Compound; Symmetry; System; Functional; Remark; Result; experimental value
Co4NiPd2Pt3 (110); P4/mmm; 3.8 Å film; PBEsol+DMFT; -; theoretical bandgap 0.0 eV; -
Al13Mg3; Amm2; neutral Al antisite on the Mg site (Al_{Mg}) (next to 11 Al and 1 Mg), 32-atom cell, Mg-rich; DFT (PBEsol); -; energy of formation 0.0 eV; -
Ag8Sb (100); I4/mmm; 13.0 Å film; DFT (r2SCAN); -; D(E) averaged from about 0.2 eV below to about 0.2 eV above EF 0.323 states/eV per atom; -
Sr2MgAg; Fm-3m; -; DFT (PBEsol); -; D(E) averaged from about 0.4 eV below to about 0.4 eV above EF 0.788 states/eV per atom; -
CsNa2Bi; R-3m; neutral Cs vacancy, 32-atom cell, from the pure elements; PET-OMat-S (machine-learned potential); -; energy of formation 1.0 eV; -
CHf3N6Zr4; P1; neutral vacant Zr site (Va_{Zr}) (site 2 of 4), 28-atom cell, from the pure elements; r²SCAN+SOC; doubtful: it includes the strain energy of another functional's geometry; energy of formation 3.7 eV; -
Cd5HgSe3Te3; P3m1; -; DFT (PBEsol); -; theoretical gap between the highest occupied and lowest unoccupied levels 0.000 eV; -
Ga2Se2Te; I41md; -; hybrid DFT (HSE06); -; "a-axis length 7.361 angstrom; lattice parameter c 10.90 angstrom"; a = 7.261, c = 10.72 Å (diffraction)